DFT results

We ran r2SCAN on the (101) surface plane of FeCaO3 (P2_1/m) and found that its ionization energy is 4.61 eV.
When the (010) surface of MgTeO4 (Cmmm) is calculated with r2SCAN, the ionization energy is 7.73 eV.
When the (100) surface plane of BeSi4S9 (P4_2/mnm) is calculated with r2SCAN, the ionization energy is 6.39 eV.
We ran r2SCAN on the (001) surface of Li2MgMn3GeAs2 (Cmme) and found that its ionization energy is 3.39 eV.
When the (11-26) surface plane of Ti3MgLa2Ba2O12 (R-3) is calculated with r2SCAN, the ionization energy is 5.67 eV.
When the (113) surface plane of GaSiSb (P4_12_12) is calculated with r2SCAN, the ionization energy is 4.81 eV.
We ran r2SCAN on the (100) surface plane of ringwoodite (Mg2SiO4) and found that its ionization energy is 7.74 eV.
We ran r2SCAN on the (01-1) surface of HgTi2O5 (P-1) and found that its ionization energy is 7.17 eV.
We ran r2SCAN on the (102) surface plane of Be3ZnTe4 (C2) and found that its ionization energy is 5.52 eV.
When the (001) surface plane of Na2SbBr5 (P-1) is calculated with r2SCAN+rVV10, the ionization energy is 6.89 eV.
When the (010) surface plane of Zn2HgTe3 (Cc) is calculated with r2SCAN, the ionization energy is 5.31 eV.
When the (001) surface of Sb3O3(BO3) (P21) is calculated with r2SCAN+rVV10, the ionization energy is 5.73 eV.
When the (11-20) surface plane of TiSrO3 (R3c) is calculated with r2SCAN, the ionization energy is 6.51 eV. Measurements on TiSrO3 (cubic perovskite, Pm-3m) find an ionisation energy of 7.5 eV ((001) face, photoelectron spectroscopy).
We ran r2SCAN on the (01-12) surface plane of Mo6PbO12 (R-3) and found that its ionization energy is 5.23 eV.
When the (0001) surface of LiTaN2 (R-3m) is calculated with r2SCAN+rVV10, the ionization energy is 3.30 eV.
We ran r2SCAN on the (010) surface plane of PtSbAs (Pca2_1) and found that its ionization energy is 5.12 eV.
When the (112) surface plane of Mg3Sb2 (I4_1/acd) is calculated with r2SCAN, the ionization energy is 4.40 eV. Experiment gives Mg3Sb2 (P-3m1) an ionisation energy of 3.8 eV (photoemission threshold).
When the (010) surface plane of PdS2 (Pnnm) is calculated with r2SCAN, the ionization energy is 5.24 eV.
We ran r2SCAN on the (101) surface plane of GeO2 (I4_1/amd) and found that its ionization energy is 8.27 eV.
We ran r2SCAN+rVV10 on the (010) surface of Ag2Hg2GaAsSe6 (Cm) and found that its ionization energy is 5.44 eV.
When the (10-10) surface of BaZrSb2O6 (P-3m1) is calculated with r2SCAN, the ionization energy is 5.21 eV.
We ran r2SCAN on the (11-20) surface plane of PbRaF6 (R-3) and found that its ionization energy is 9.57 eV.
When the (010) surface plane of Bi2As2O5S (P-1) is calculated with r2SCAN+D4, the ionization energy is 5.48 eV.
We ran r2SCAN on the (100) surface plane of SnRhSbO6 (Cmmm) and found that its ionization energy is 6.26 eV.
We ran r2SCAN on the (010) surface plane of Ti3Al2MgO10 (Amm2) and found that its ionization energy is 6.47 eV.
We ran r2SCAN on the (001) surface plane of SnMgSbAs (I2_12_12_1) and found that its ionization energy is 5.06 eV.
When the (010) surface plane of Al5CoTe3O18 (Cmm2) (no spin) is calculated with r2SCAN, the ionization energy is 7.16 eV.
We ran r2SCAN+U on the (11-20) surface plane of majindeite (Mo3Mg2O8) and found that its ionization energy is 6.05 eV.
When the (100) surface plane of SnAs2 (Pbam) is calculated with r2SCAN, the ionization energy is 5.19 eV.
When the (101) surface plane of V4CeO12 (I4_1/acd) is calculated with r2SCAN, the ionization energy is 8.14 eV.
We ran r2SCAN+U on the (110) surface plane of Ni3Pb2O8 (C2/m) (no spin) and found that its ionization energy is 5.12 eV.
We ran r2SCAN+rVV10 on the (120) surface plane of PtRh3Y3LaSbTe3 (Amm2) and found that its ionization energy is 3.69 eV.